Calculated properties

Sn<sub>2</sub>As<sub>2</sub>Te<sub>5</sub> (P-3m1), -1.5% biaxial strain in the (0001) plane, other dimensions held by r2SCANh (remark: doubtful) -> computed band gap 0.43 eV
HfZr<sub>3</sub>Co<sub>4</sub>Pt<sub>4</sub>In<sub>4</sub> (P-43m), spins up-up-down-down by HSE06 hybrid DFT -> computed band gap 0.00 eV
ordered PbSe<sub>0.5</sub>S<sub>0.5</sub> (P4/mmm), +1.5% shear strain between [001] and [110] by HSE06 hybrid DFT -> computed band gap 0.67 eV [measured: unstrained PbSe0.5S0.5 (alloy, Fm-3m): band gap = 0.33 eV (300 K)]
NbSn2 (Fddd) by AM05 -> computed band gap 0.00 eV [measured: band gap = 0 eV (a metal, no gap)]
K<sub>2</sub>H<sub>2</sub>Te (C2/c) by HSE06 hybrid DFT -> computed band gap 4.09 eV
ordered Mg<sub>0.25</sub>Hg<sub>0.75</sub>Se (Pmm2) by TM -> computed band gap 0.00 eV
ordered Rb<sub>0.5</sub>K<sub>2.5</sub>As (P3m1) by HSE06 hybrid DFT -> computed band gap 0.66 eV
C<sub>13</sub>H<sub>16</sub>Ru (P-1) by r2SCAN0 -> computed band gap 5.08 eV